Simulation summary

crystal, space group, system, method, remark, highest phonon wavenumber at q = 0 (without LO–TO splitting) [cm^-1], experimental value
Cu₃Ni, Pm3̄m, -, EAM (force field), without LO-TO splitting, 289, -
MoSeTe, P6̄m2, ε_biax = +2% in the (0001) plane, rev-vdW-DF2, without LO-TO splitting, 322, -
InScYN₃, I4mm, ε_biax = +1% in the (100) plane, GGA-PBEsol, without LO-TO splitting, 564, -
GeSi₅C₅Sn, R3, ε_biax = +2% in the (0001) plane, GGA-PBE, without LO-TO splitting, 727, -
Al3NPAs, P3m1, "+2% biaxial strain in the (0001) plane, other dimensions held", MACE-MPA-0 (machine-learned potential), without LO-TO splitting, 640, -
β-Y₂Si₂O₇, -, uniaxial strain ε = +0.5% along [010], MACE-MPA-0 (machine-learned potential), without LO-TO splitting, 1032, -
LuRbSe₂, R3̄m, uniaxial strain ε = +1.5% along [0001], SevenNet-0+D3(BJ) (machine-learned potential), without LO-TO splitting, 166, -
Rb2SbNbO6, Fm-3m, -, PET-OMAD-S (machine-learned potential), without LO-TO splitting, 775, -
Fe₂ZrHfSi₂, P6̄2m, -, SevenNet-l3i5 (machine-learned potential), without LO-TO splitting, 383, -
Ga₃InN₃As, Cm, -, GFN1-xTB (tight binding), without LO-TO splitting, 452, -
PbSr₂GeO₆, P4/mmm, -, MACE-MPA-0 (machine-learned potential), without LO-TO splitting, 742, -
Y₂S₂Te, I4₁md, -, SevenNet-l3i5 (machine-learned potential), without LO-TO splitting, 311, -
TiPbO₃, P6₃/mmc, -, PET-OMat-S (machine-learned potential), without LO-TO splitting, 804, "TiPbO3 (tetragonal perovskite, P4mm): highest zone-centre phonon 626.8 cm⁻¹ (ceramic, 300 K, unpolarised Raman)"
R8 Si, R-3, at 7.5 GPa, RPBE, without LO-TO splitting, 523, Si (Fd-3m) at ambient pressure: highest zone-centre phonon 520 cm⁻¹ (Raman scattering)
Al₃Cr, Pm3̄m, at the lattice parameters of CrIr₃, GGA-PBE, without LO-TO splitting, 395, -
B2 AgSc, -, -, DFT-LDA, without LO-TO splitting, 171, -
HfSiO4, F-43m, "+2% biaxial strain in the (111) plane, other dimensions held", GGA-PBE, without LO-TO splitting, 994, unstrained HfSiO4 (I41/amd): highest zone-centre phonon 1018 cm⁻¹ (Raman spectroscopy)
tetragonal TcTlO₄, -, -, GGA-PBEsol, without LO-TO splitting, 903, -
SnSSe, P2/m, "under uniaxial strain of +3% in the [001] direction, other dimensions fixed", PBE+D3(BJ), without LO-TO splitting, 294, -
AlBNP, P6̄m2, -, PBE+D3(BJ), doubtful; without LO-TO splitting, 1023, -
In2CH2, I-4m2, -, r²SCAN, without LO-TO splitting, 1330, -
tetragonal HfO₂, -, -, vdW-DF-cx, without LO-TO splitting, 676, HfO2 (P21/c): highest zone-centre phonon 773 cm⁻¹ (Raman scattering)
ordered Ga₀.₅Al₀.₅N, R3̄m, at the lattice parameters of ScAlN₂, GGA-PBEsol, without LO-TO splitting, 669, -
Hf₂S, P6₃/mmc, -, GGA-PBE, without LO-TO splitting, 312, -